Calculated properties

With AM05, we obtain for antifluorite rubidium selenide in Fm-3m, cubic a calculated Eg of 1.92 eV.
Calculations on NbFeCoSi in F-43m, cubic with GGA-PBEsol yield a frequency of the lowest Γ-point optical mode (negative values denote imaginary frequencies) of 210.2 cm^-1.
Calculations on KAg₂SbSe₄ in I-42m, tetragonal (biaxially strained by +1% in the (100) plane) with HISS yield a calculated Eg of 1.58 eV.
With r²SCAN, we obtain for rutile WO2 in P42/mnm a DOS within ~0.2 eV of EF of 0.244 states/eV per atom, a ħω_p (directional average) of 4.028 eV, a basal-plane Drude plasma energy ħω_p of 3.212 eV, an unscreened plasma frequency along c of 5.296 eV, an orientation-averaged ρλ product of 17.87 10⁻¹⁶ Ω m² and a bulk resistivity × MFP, basal plane of 21.08 10⁻¹⁶ Ω m².
With SevenNet-0 (machine-learned potential), we obtain for WCrSi₂C₄ in P3m1, trigonal an E_form of 0.08 eV atom⁻¹.
With r²SCAN+D3(BJ), we obtain for LaCuS₂ in P3m1, trigonal (at 3 gigapascals) a mean atomic volume of 21.5 Å³ per atom. In experiments on LaCuS2 (P21/c) at ambient pressure, the volume is 20.70 Å³/atom (diffraction).
With HSE06, we obtain for AgCuIn2Se4 in I-4 (+3% shear strain between [001] and [100]) a calculated lowest direct band-gap energy E_dir of 0.815 eV, an E_strain of 2.017 meV atom⁻¹ and a shear stress of 0.814 GPa. As measured, AgCuIn2Se4 (alloy, I-42d) has a band gap of 1.14 eV (film, optical absorption).
Calculations on CsKLi₂Sn₂S₄ in Cm, monoclinic with LDA yield a calculated Eg of 1.11 eV.
Calculations on NaSrAlH6 in F-43m (+3% shear strain between [001] and [110]) with HSE06 yield a calculated lowest direct band-gap energy E_dir of 3.619 eV, an E_strain of 0.817 meV atom⁻¹ and a shear stress of 0.763 GPa.
With HSE12s, we obtain for ScZrN in P-6m2, hexagonal (remark: without LO-TO splitting) a highest phonon wavenumber at q = 0 (without LO–TO splitting) of 576 cm^-1.
With GGA-PBEsol, we obtain for SrBi₂Ga₂O₇ in R32, rhombohedral an average electron effective mass of 0.91 mₑ.
Calculations on MoNbAl2 in P4/mmm with r²SCAN yield a DOS within ~0.2 eV of EF of 0.594 states/eV per atom, a Fermi velocity averaged over the Fermi surface of 5.756 10⁵ m/s, a ħω_p (directional average) of 6.733 eV, a basal-plane Drude plasma energy ħω_p of 6.887 eV, an unscreened plasma frequency along c of 6.414 eV and an orientation-averaged ρλ product of 8.015 10⁻¹⁶ Ω m².